First-principles data

CdMg4SSe4 in I-4m2 by GGA-PBEsol (remark: without LO-TO splitting) -> highest zone-center phonon frequency 347 cm⁻¹
tetragonal TaMo$_{2}$W in P4/mmm, #123 by PBEsol+SOC -> density of states within about 0.2 eV of the Fermi level 0.470 states/eV per atom, mean Fermi velocity 6.814 10⁵ m/s
monoclinic Y$_{2}$SiC$_{2}$N$_{6}$ in C2/m, #12 by vdW-DF-C09 -> volume 12.9 Å³ per atom
tetragonal GaZnTiZr in I$\bar{4}$m2, #119 by r²SCAN -> resistivity at 300 K 40.4 μΩ cm
ZrRuNiZn in Pmmm by rSCAN -> calculated band gap 0.00 eV
tetragonal HgFe$_{2}$Y$_{3}$ in P4/mmm, #123 by r²SCAN (remark: not the ground state; doubtful: it relaxed to a cell whose proportions differ from the given one's by over 8%) -> volume 22.7 Å³ per atom
cubic aluminum nitride in F$\bar{4}$3m, #216, uniaxial strain ∥ [001]: +1.5% by PBEsol+D3(BJ) -> volume 10.4 Å³ per atom [lab value: unstrained AlN (P63mc): volume 10.43 Å³/atom (diffraction)]
Zr2CoSi2 in C2/m, -2% uniaxial strain along [100] by r²SCAN -> longest distance from Si to its first shell of neighbours 2.839 Å, mean transverse strain 0.554 %
rhombohedral Pd$_{3}$Fe in R$\bar{3}$m, #166 by vdW-DF-cx -> density of states within about 0.4 eV of the Fermi level 1.042 states/eV per atom, spin polarisation near the Fermi level -53.93 %, largest spin moment on one atom 3.244 μB [lab value: Pd3Fe (AuCu3 type, Pm-3m): ordered moment 2.73 μB (for Fe, literature value, atomic order possibly incomplete)]
monoclinic AlGaSb$_{2}$ in P2$_{1}$/m, #11 by PET-OMAD-S (machine-learned potential) -> formation energy -0.02 eV per atom
trigonal AlNaS$_{2}$ in P$\bar{3}$m1, #164 by PET-MAD-S 1.6 (machine-learned potential) -> shear modulus (Hill average) 38.36 GPa, Young's modulus (Hill average) 95.41 GPa, elastic constant C11 143.0 GPa, elastic constant C12 46.69 GPa, elastic constant C13 17.91 GPa, elastic constant C33 116.0 GPa
orthorhombic Mg$_{2}$Fe in Cmcm, #63 by r²SCAN -> lowest optical phonon at the zone centre (negative if imaginary) 48.47 cm⁻¹
monoclinic Al$_{2}$GaScN$_{4}$ in Cm, #8, uniaxial strain ∥ [001]: -3% by GGA-PBEsol -> lattice constant a 11.78 Å, lattice constant b 3.248 Å, lattice constant c 5.415 Å, density 4.065 g/cm³, mean distance to the nearest neighbour 1.915 Å, shortest distance from Al to its first shell of neighbours 1.875 Å
tetragonal Al$_{3}$GaIn$_{4}$P$_{8}$ in I$\bar{4}$m2, #119 by HSE -> mean electron effective mass 0.20 electron masses
trigonal Al$_{3}$GaP$_{3}$Sb in P3m1, #156 by HSE -> formation energy -0.50 eV per atom
TaPt6Si4 in P-6m2 by r²SCAN+SOC -> density of states within about 0.4 eV of the Fermi level 0.396 states/eV per atom
tetragonal Cu$_{2}$W in I4/mmm, #139 by GGA-PBEsol -> density of states within about 0.2 eV of the Fermi level 0.551 states/eV per atom, mean Fermi velocity 5.518 10⁵ m/s
monoclinic In$_{2}$BiSbTe$_{6}$ in Pm, #6, biaxially strained by +3% in the (001) plane by rVV10 -> volume 34.7 Å³ per atom
tetragonal Ir$_{2}$RhSc in P4/mmm, #123 by PBEsol+DMFT -> largest lasting moment of a d shell in the paramagnet 0.060 μB, largest instantaneous moment of a d shell 1.236 μB, mass enhancement of the quasiparticles 1.035
tetragonal RuHf$_{2}$Ta$_{2}$ in I4/mmm, #139 by HSE (remark: doubtful: it includes the strain energy of another functional's geometry) -> formation energy -0.15 eV per atom
cubic SrF2 in Fm-3m by PET-OMAD-S (machine-learned potential) -> volume 15.9 Å³ per atom [lab value: volume 15.54 Å³/atom (diffraction)]
monoclinic GaInMo$_{2}$O$_{6}$ in Pm, #6 by HSE12s -> net magnetic moment 0.40 μB per atom
hexagonal molybdenum diarsenide in P6$_{3}$/mmc, #194 by AM05 -> formation energy -0.16 eV per atom
orthorhombic WHfB$_{2}$ in Amm2, #38 by PET-OMAD-S (machine-learned potential) -> volume 11.3 Å³ per atom